Computed values

orthorhombic ScGa [Cmcm, orthorhombic] / r²SCAN (remark: doubtful: two programs disagree under PBEsol) / volume: 19.9 Å³/atom [observed: volume = 19.98 Å³/atom (diffraction)]